Computed values

formula  space group  case  theory  result  experimental value
KZn4P3  Cmcm  -  r2SCAN meta-GGA  net spin moment 0.00 Bohr magnetons per atom  -
PbSe  Cmcm  -  rev-vdW-DF2  computed band gap 0.72 eV  PbSe (phase not stated): band gap 0.26 eV (300 K, thermal band gap)
Bi2AsS2  C2/m  -  r²SCAN+rVV10  incompressibility 38 GPa  -
ZnBeO2  I-42d  -  r2SCAN meta-GGA  ρ_calc 4.93 g cm⁻³; E_compound − E_competing phases 43 meV atom⁻¹; atomisation energy per atom 5.00 eV atom⁻¹  -
YAlB2O6  C2/c  -  r²SCAN+U, at the ground state's structure  estimated E_C − E_5d(Ce³⁺) 1.14 eV  -
Cu2BeSiSe2S2  C2  (20-1) surface  the study of adsorption in HSE06+D4 (starting from r²SCAN's structures)  CO adsorption energy (HSE06+D4) -0.99 eV  -
Y4O4NF  P-3m1  -  r²SCAN+rVV10  ρ_calc 5.37 g cm⁻³; atomisation energy per atom 6.96 eV atom⁻¹  -
Pt3Au3Zn2Al4  P-3m1  (01-14) surface  r2SCAN meta-GGA  E_surf 0.95 J m-2  -
Sc5Nb6N12  R-3m  -  r2SCAN meta-GGA  volume 10.8 A^3/atom  -
Al7Sb3Te7  R3  -  r²SCAN+rVV10  volume 32.7 A^3/atom  -
SrCaAlTaO6  Pc  -  r2SCAN meta-GGA  incompressibility 188 GPa  -
PbTi2O6  P-31m  -  r²SCAN+rVV10  shear modulus G 89 GPa; Young's modulus 231 GPa  -
Hf2SnN MAX phase  -  (10-13) surface  r2SCAN meta-GGA  electron work function 3.94 eV  -
Mg5O4F2  P-3m1  -  r2SCAN meta-GGA  volume 9.9 A^3/atom  -
MgZn7O8  Cm  Li on Zn's site  derived from HSE06, and from the study of a defect (r²SCAN, against HSE06's band edges, with one trapped carrier's self-interaction removed)  distance from the dopant's acceptor transition level to the nearer of the VBM and CBM 0.52 eV  -
NaLi4Ti10B24  P6/mmm  -  r2SCAN meta-GGA  volume 10.2 A^3/atom  -
Li47MoO23N  Pm  -  r2SCAN meta-GGA  incompressibility 74 GPa  -
TiRuO4  Cmmm  neutral O vacancy, O-rich  r2SCAN meta-GGA  E_f 3.84 eV  -
Pt5Ga3  Pmmm  -  r2SCAN meta-GGA  net spin moment 0.00 Bohr magnetons per atom  -
Na2SeO4 (sodium selenate)  Fddd  -  HSE06 hybrid DFT  computed band gap 5.67 eV  -
Ac2ScAlO6  R-3  -  r²SCAN with spin-orbit coupling  relative weight of the Rashba component in the r2SCAN conduction-band-edge spin texture 0.00 %; valley splitting Δ_v of the valence band edge at the r²SCAN level 0.000 meV  -
NiMoO4  Cmcm  -  r²SCAN+U+rVV10  site magnetic moment (max.) 1.70 μ_B; magnetisation μ_0M 0.00 T; E(lowest non-FM order) − E(FM) -4 meV per magnetic atom  NiMoO4 (C2/m): ordered moment 1.45 μB (for Ni, 1.5 K, neutron powder diffraction)
Sr5Si2N6  C2/m  (11-1) surface  r2SCAN meta-GGA  E_surf 0.75 J m-2  -
ZrCuHg  Pnma  -  r2SCAN meta-GGA  shear modulus G 37 GPa; Young's modulus 99 GPa  -
Li2CdSiSe4  Pnma  -  r2SCAN meta-GGA  formation enthalpy -0.94 eV atom⁻¹  -
SrWO4 (strontium tungstate)  I41/amd  -  r²SCAN+rVV10  volume 16.6 A^3/atom  -
CaMgMo6Se8  P-1  -  r2SCAN meta-GGA  incompressibility 51 GPa  -
Sc4Se5S  F222  Cu interstitial defect  r²SCAN+rVV10  effective volume of one added copper atom 0.5 Å3; change in total cell magnetisation on addition of one copper atom 0.00 μ_B  -
Hf2Ni  I4/mcm  -  r2SCAN meta-GGA  ρ_calc 12.98 g cm⁻³; E_compound − E_competing phases 13 meV atom⁻¹; atomisation energy per atom 6.11 eV atom⁻¹; total DOS at the Fermi energy 0.65 per eV per atom  -
AlAs (aluminum arsenide)  Pbca  -  HSE06 hybrid DFT  computed lowest direct bandgap 2.71 eV; computed E_g (with SOC) 2.34 eV  AlAs (F-43m): smallest direct gap 3.02 eV (300 K), band gap 2.16 eV
MgTi4C2N3  Immm  -  r2SCAN meta-GGA  ρ_calc 4.78 g cm⁻³; E_compound − E_competing phases 10 meV atom⁻¹; atomisation energy per atom 6.43 eV atom⁻¹; total DOS at the Fermi energy 0.16 per eV per atom  -
NiTi3O8  Cmmm  (100) surface, on: anion, u: Ni 0.5  r²SCAN+U with 0.5 eV on Ni  energy of adsorption E_ad of H bound to an anion -2.67 eV  -